[r²SCAN+rVV10] NaAs4O6Br [P-31m] (remark: without LO-TO splitting): ω_max(Γ) = 781 cm-1
[r²SCAN+rVV10] SnGeSe2 [Pmc21, No. 26] (remark: without LO-TO splitting): ω_max(Γ) = 222 cm-1
[r²SCAN] Be3AlN3 [R3m, No. 160] (remark: without LO-TO splitting): ω_max(Γ) = 1081 cm-1
[r²SCAN+D4] NbO2Cl [P21/m, No. 11] (remark: without LO-TO splitting): ω_max(Γ) = 737 cm-1
[r²SCAN+rVV10] Rb2Ga12Se13 [P-6, No. 174] (remark: without LO-TO splitting): ω_max(Γ) = 308 cm-1
[r²SCAN+rVV10] K4CdSb2 [R-3m, No. 166] (remark: without LO-TO splitting): ω_max(Γ) = 223 cm-1
[r²SCAN+rVV10] BeGaF5 [C2/c, No. 15] (remark: without LO-TO splitting): ω_max(Γ) = 878 cm-1
[r²SCAN+rVV10] ZrOF2·6H2O [P2/m] (remark: without LO-TO splitting): ω_max(Γ) = 3489 cm-1
[r²SCAN] 2H delafossite CuAlO2 (remark: without LO-TO splitting): ω_max(Γ) = 862 cm-1; vs experimental value: CuAlO2 (delafossite 3R, R-3m): highest zone-centre phonon = 773 cm⁻¹ (powder, 300 K, Raman spectroscopy)
[r²SCAN] NaLiO2 [P63/mmc, No. 194] (remark: without LO-TO splitting): ω_max(Γ) = 877 cm-1
[r²SCAN] K2Se3 [Cmc21, No. 36] (remark: without LO-TO splitting): ω_max(Γ) = 251 cm-1
[r²SCAN+rVV10] Li2Br3O2(ClO2) [P-1, No. 2] (remark: without LO-TO splitting): ω_max(Γ) = 855 cm-1
[r²SCAN] KBaScF6 [Imm2, No. 44] (remark: without LO-TO splitting): ω_max(Γ) = 452 cm-1
[r²SCAN+rVV10] BiSeI [Pmmn] (remark: without LO-TO splitting): ω_max(Γ) = 147 cm-1; vs experimental value: BiSeI (Pnma): highest zone-centre phonon = 181 cm⁻¹ (film, Raman)
[r²SCAN+rVV10] Y2AsO4(N3) [P-1, No. 2] (remark: without LO-TO splitting): ω_max(Γ) = 2225 cm-1
[r²SCAN] PbB2O4 [R-3] (remark: without LO-TO splitting): ω_max(Γ) = 1499 cm-1
[r²SCAN] TaO(AsO4) [P21/c] (remark: without LO-TO splitting): ω_max(Γ) = 1056 cm-1
[r²SCAN+D4] HgV2O6 [C2/m, No. 12] (remark: without LO-TO splitting): ω_max(Γ) = 954 cm-1
[r²SCAN] NiGeS [R3, No. 146] (remark: without LO-TO splitting): ω_max(Γ) = 379 cm-1
[r²SCAN] Al2S3 [R-3c, No. 167] (remark: without LO-TO splitting): ω_max(Γ) = 411 cm-1
[r²SCAN] AcBiF6 [Pm-3, No. 200] (remark: without LO-TO splitting): ω_max(Γ) = 526 cm-1
[r²SCAN] RbNbB2O6 [Pmn21, No. 31] (remark: without LO-TO splitting): ω_max(Γ) = 1522 cm-1
[r²SCAN] CsLiHfTe3 [Cmcm] (remark: without LO-TO splitting): ω_max(Γ) = 386 cm-1
[r²SCAN+rVV10] NbO2(ClO2) [P21, No. 4] (remark: without LO-TO splitting): ω_max(Γ) = 929 cm-1